How well do first-principles methods describe double perovskite NaLa2IrO6?

### Volume
| source | value | notes |
|---|---|---|
| expt. | 13.35 Å³/atom | diffraction |
| r2SCAN+rVV10 | 13.19 Å³/atom | calculated |
| DFT (PBE) | 13.72 Å³/atom | calculated |
| DFT (r2SCAN) | 13.38 Å³/atom | calculated |